{"formula": "trigonal WCdRa₂O₆", "sg": "P-3m1, trigonal", "xc": "r2SCANh", "cell volume per atom [A^3/atom]": 17.5}
{"formula": "rhombohedral Mn₂TeSe", "sg": "R3m, rhombohedral", "xc": "r2SCAN", "cell volume per atom [A^3/atom]": 27.9}
{"formula": "monoclinic CrAlLi₂O₄", "sg": "Pc, monoclinic", "xc": "r2SCAN+U", "cell volume per atom [A^3/atom]": 8.5}
{"formula": "tetragonal SnZrTe", "sg": "P4/nmm, tetragonal", "xc": "r2SCAN+rVV10", "cell volume per atom [A^3/atom]": 24.2}
{"formula": "orthorhombic AlMgAgF₆", "sg": "Pmc2₁, orthorhombic", "xc": "r2SCAN", "cell volume per atom [A^3/atom]": 11.9}
{"formula": "K2SiP2", "sg": "Ibam", "xc": "LAK", "cell volume per atom [A^3/atom]": 27.0}
{"formula": "La2O2Se", "sg": "P-3m1", "xc": "PBE", "cell volume per atom [A^3/atom]": 20.9, "lab value": "volume 20.44 Å³/atom (diffraction)"}
{"formula": "Ba3VN3", "sg": "P63/m", "xc": "r2SCAN", "cell volume per atom [A^3/atom]": 24.6}
{"formula": "CeRh2Al5", "sg": "Immm", "xc": "PBE", "cell volume per atom [A^3/atom]": 18.0}
{"formula": "cubic CsSnI3", "sg": "Pm-3m", "xc": "r2SCAN", "cell volume per atom [A^3/atom]": 48.1, "lab value": "CsSnI3 (Pnma): volume 43.59 Å³/atom (300 K, diffraction)"}
{"formula": "SmAgSe2", "sg": "R-3m", "xc": "r2SCAN+rVV10", "cell volume per atom [A^3/atom]": 24.5}
{"formula": "trigonal SnZnY", "sg": "P3m1, trigonal", "xc": "r2SCAN", "cell volume per atom [A^3/atom]": 22.9}
{"formula": "rhombohedral Tm₃HoO₆", "sg": "R3, rhombohedral", "xc": "PBE", "cell volume per atom [A^3/atom]": 14.2}
{"formula": "WO3", "sg": "C2", "xc": "r2SCAN+rVV10", "cell volume per atom [A^3/atom]": 13.0, "lab value": "WO3 (P21/c): volume 13.24 Å³/atom (diffraction)"}
{"formula": "orthorhombic Cr₂MnTl₂O₆", "sg": "Pnma, orthorhombic", "xc": "r2SCAN+rVV10", "cell volume per atom [A^3/atom]": 13.1}
{"formula": "monoclinic UMnSr₂O₆", "sg": "P2₁/c, monoclinic", "xc": "r2SCAN", "cell volume per atom [A^3/atom]": 14.1}
{"formula": "tetragonal Nb₅Ba₄O₁₁", "sg": "P4/mmm, tetragonal", "xc": "r2SCAN", "cell volume per atom [A^3/atom]": 15.2}
{"formula": "rhombohedral AcCs₃Br₆", "sg": "R-3c, rhombohedral", "xc": "r2SCAN+rVV10", "cell volume per atom [A^3/atom]": 45.9}
{"formula": "hexagonal Al₃Hf₄", "sg": "P6/mmm, hexagonal", "xc": "r2SCAN", "cell volume per atom [A^3/atom]": 19.1}
{"formula": "α-Cr₂SrO₄", "xc": "r2SCAN+U", "cell volume per atom [A^3/atom]": 12.6, "lab value": "volume 12.51 Å³/atom (diffraction)"}
{"formula": "cubic In₄FeAgO₈", "sg": "F-43m, cubic", "xc": "r2SCAN+U", "cell volume per atom [A^3/atom]": 13.4}
{"formula": "RaVHO2", "sg": "C2/m", "xc": "r2SCAN+U+rVV10", "cell volume per atom [A^3/atom]": 13.7}
{"formula": "hexagonal Al₄Yb₂O", "sg": "P-6m2, hexagonal", "xc": "r2SCAN", "cell volume per atom [A^3/atom]": 18.9}
{"formula": "rhombohedral TaLi₂SbO₆", "sg": "R3, rhombohedral", "xc": "r2SCAN", "cell volume per atom [A^3/atom]": 10.4}